Simulation summary

Hf3Zr3N6S2O (space group Cm, monoclinic)
functional: DFT (r2SCAN)
average distance between O and its 4 nearest neighbours: 2.429 Å
average distance between S and its 4 nearest neighbours: 2.616 Å

In2SSe2 (space group Cm, monoclinic)
functional: PET-OMAD-S+D3(BJ) (machine-learned potential)
formation energy per atom: -0.5 eV/atom

Mg2CdZnO4 (space group Cm, monoclinic), substitutional In impurity at the Cd site (site 2 of 2), 1/4 substitution
functional: AM05
remark: doubtful: it includes the strain energy of another functional's geometry
energy of substitution: 0.0 eV

Cd3HgMgSe5 (space group Cm, monoclinic)
functional: HSE06@PBE
calculated energy gap: 1.3 eV

Ni3Sn4(001) (space group C2/m, monoclinic), film 5.1 angstroms in thickness
functional: PW91
work function Φ: 4.2 eV

Nb2CO(11-20) (space group P-6m2, hexagonal), film 7.5 angstroms in thickness
functional: SevenNet-0 (machine-learned potential)
surface formation energy: 1.6 J/m2

CoPt(001) (space group P2/m, monoclinic), film 12.9 angstroms in thickness
functional: DFT (r2SCAN)
net magnetization: 1.1 μB per atom

orthorhombic PbCl2(010), film 4.5 angstroms in thickness
functional: WC
remark: doubtful: it includes the strain energy of another functional's geometry
surface formation energy: 0.1 J/m2

GaAlP2 (space group P-4m2, tetragonal), neutral Ga-on-P antisite defect, 32-atom cell, chemical potentials of the pure elements
functional: PBEsol+D3(BJ)
remark: doubtful: it includes the strain energy of another functional's geometry
defect formation enthalpy ΔHf: 3.1 eV

InAlN2 (space group P3m1, trigonal), substitutional C impurity at the N site (next to 3 Al and 1 In), 1/18 substitution
functional: DFT (r2SCAN)
a-axis length: 3.311 Å
cell length c: 5.480 Å
doped-site bond distance d_avg, averaged over the 4 nearest neighbours: 2.047 Å
change in cell volume per atom: 0.596 %

AuInTe2 (space group P3m1, trigonal)
functional: vdW-DF2
remark: doubtful
density of states N(E) averaged over approximately EF ± 0.4 eV: 0.247 states/eV per atom

In3Al2As2Sb3(11-20) (space group R3m, rhombohedral), film 4.4 angstroms in thickness
functional: revPBE+D3(BJ)
electron affinity (EA): 3.4 eV

GaAlO3(0001) (space group R-3, rhombohedral), film 4.4 angstroms in thickness
functional: DFT (PBE)
remark: doubtful: it includes the strain energy of another functional's geometry
surface formation energy: 1.2 J/m2

HfCoNiSi2 (space group I-4m2)
functional: SevenNet-l3i5 (machine-learned potential)
wavenumber of the lowest-lying optical phonon at the Brillouin zone centre (negative if imaginary): 106.1 cm-1

As2Te3 (space group C2/m)
functional: PBE+D3(BJ)
V/N: 27 A^3/atom
experimental value: volume 28.35 Å³/atom (300 K, diffraction)

MnPdTe2(11-20) (space group P-3m1, trigonal), film 6.2 angstroms in thickness
functional: DFT (PBEsol)
work function Φ: 4.7 eV

Mg2CdZnS2O2 (space group Pm)
functional: MACE-MPA-0 (machine-learned potential)
V/N: 18 A^3/atom

RuNiGe4 (space group R-3m, rhombohedral)
functional: revPBE
density of states N(E) averaged over approximately EF ± 0.4 eV: 0.484 states/eV per atom

In2SeS (space group P3m1, trigonal), 2D sheet, 3 layers thick
functional: GLLB-SC
hole conductivity effective mass (directional harmonic mean): 2.524 m_0

BN, substitutional Si impurity at the B site in a sheet, x_Si = 6.25%
functional: DFT (PBEsol)
ionization potential (IP): 4.5 eV

SiC (space group Imm2, orthorhombic)
functional: DFT (PBE)
a-axis length: 3.110 Å
length of lattice vector b: 15.34 Å
cell length c: 4.618 Å

WMo2Si6(001) (space group C222, orthorhombic), film 13.2 angstroms in thickness
functional: MS2
remark: doubtful: it includes the strain energy of another functional's geometry
surface formation energy: 2.2 J/m2

Sc5AlN6 (space group C2/m), (100) surface, 20.1 Å film
functional: DFT (PBEsol)
remark: doubtful: the gap is so narrow that the bands may be crossed or inverted
calculated lowest direct bandgap: 0.055 eV

Li3PS2Se2 (space group C2, monoclinic), neutral missing Li atom (site 1 of 2), supercell of 32 atoms
functional: WC
M_tot per cell: 1 Bohr magnetons
maximum spin magnetic moment on a single atom: 0.165 Bohr magnetons

WNi4(110) (space group I4/m, tetragonal), film 12.0 angstroms in thickness
functional: DFT (PBE)
remark: doubtful: it includes the strain energy of another functional's geometry
surface formation energy: 2.6 J/m2

PdAu(100) (space group P4/nmm, tetragonal), film 8.6 angstroms in thickness
functional: DFT (PBE)
average nearest-neighbor distance ⟨dNN⟩: 2.760 Å
slab thickness between the outermost nuclei: 7.114 Å
separation of the closest pair of atoms: 2.714 Å

Ge2SSe (space group P2_1/m, monoclinic), 2D sheet, 2 layers thick
functional: rev-vdW-DF2
ionization potential (IP): 4.9 eV
experimental value: Ge2SSe (alloy, Pnma): ionisation energy 5.6 eV (XPS)

fcc Ag
functional: DFT (PBE)
density of states N(E) averaged over approximately EF ± 0.4 eV: 0.279 states/eV per atom

In3P2As (space group I-4m2, tetragonal)
functional: DFT (PBEsol)
bulk modulus: 63 GPa

Ba5P4(001) (space group Pnma, orthorhombic), film 8.4 angstroms in thickness
functional: DFT (r2SCAN)
remark: doubtful: it includes the strain energy of another functional's geometry
surface formation energy: 0.4 J/m2

Ta2Te3S (space group P3m1)
functional: PBE+D3(BJ)
V/N: 24 A^3/atom

rutile VO2 (space group P4_2/mnm, tetragonal), neutral missing vanadium atom, O-rich limit, 24-atom supercell
functional: DFT (PBEsol)
remark: doubtful: it includes the strain energy of another functional's geometry
defect formation enthalpy ΔHf: -3.2 eV